We ran LAK on Sc2Hf2Cu3Ag (I4mm) (remark: doubtful: it includes the strain energy of another functional's geometry) and found that its formation energy is -0.04 eV/atom.
We ran DFT (PBE) on tetragonal Na₃PSe₄ (P4̄2₁c, tetragonal) and found that its formation energy is -0.76 eV/atom.
We ran PET-OMat-S (machine-learned potential) on orthorhombic In₂NAs (Pmc2₁, orthorhombic) and found that its formation energy is 0.02 eV/atom.
When orthorhombic Pd₂Cu₂Zr₃Si₂ (Amm2, orthorhombic) is calculated with DFT-LDA (remark: doubtful: it includes the strain energy of another functional's geometry), the formation energy is -0.77 eV/atom.
When a sheet of SnGeBi4Te8 (Cm) (1 layer) is calculated with PBE+D3(BJ), the formation energy is -0.14 eV/atom.
When orthorhombic NbTaAs₂ (Imm2, orthorhombic) is calculated with DFT (r2SCAN), the formation energy is -0.72 eV/atom.
When HfTiO4 (C2/m) is calculated with r²SCAN+D3(BJ)-ATM (remark: doubtful: it includes the strain energy of another functional's geometry), the formation energy is -3.51 eV/atom. Experiment gives HfTiO4 (orthorhombic alpha-PbO2 type, disordered, Pbcn) a formation enthalpy of -2034 kJ/mol (powder, 298 K, oxide-melt solution calorimetry with tabulated oxide enthalpies).
When monoclinic NbHfS₄ (P2/m, monoclinic) is calculated with PET-OMat-S (machine-learned potential) (remark: doubtful: it includes the strain energy of another functional's geometry), the formation energy is -1.23 eV/atom.
We ran revPBE on monoclinic PdNiPt₆Si₈ (Pm, monoclinic) (remark: doubtful: it includes the strain energy of another functional's geometry) and found that its formation energy is -0.60 eV/atom.
We ran DFT-LDA on orthorhombic NiSi (Pmmn, orthorhombic) (remark: doubtful: it includes the strain energy of another functional's geometry) and found that its formation energy is -0.54 eV/atom. In experiments on NiSi (Pnma), the formation enthalpy is -85.3 kJ/mol (298 K).
We ran PBE+D2 on trigonal In₃Ni₂ (P3̄m1, trigonal) (remark: doubtful: it includes the strain energy of another functional's geometry) and found that its formation energy is 0.00 eV/atom. Experimentally, it has a formation enthalpy of -104 kJ/mol, or -0.215 eV per atom (at 298 K).
We ran rSCAN on monoclinic GeSi₄ (C2/m, monoclinic) (remark: doubtful: it includes the strain energy of another functional's geometry) and found that its formation energy is 0.01 eV/atom.
We ran DFT-LDA on tetragonal NiCoFe₂ (P4/mmm, tetragonal) (remark: doubtful: it includes the strain energy of another functional's geometry) and found that its formation energy is 0.11 eV/atom.
We ran DFT (PBEsol) on trigonal Y₃LaO₆ (P3m1, trigonal) and found that its formation energy is -3.55 eV/atom.
When ReMo3Sb2S4 (Pm) is calculated with DFT (PBE), the formation energy is -0.46 eV/atom.
When cubic HfOS (P2₁3, cubic) is calculated with SevenNet-0 (machine-learned potential), the formation energy is -2.55 eV/atom.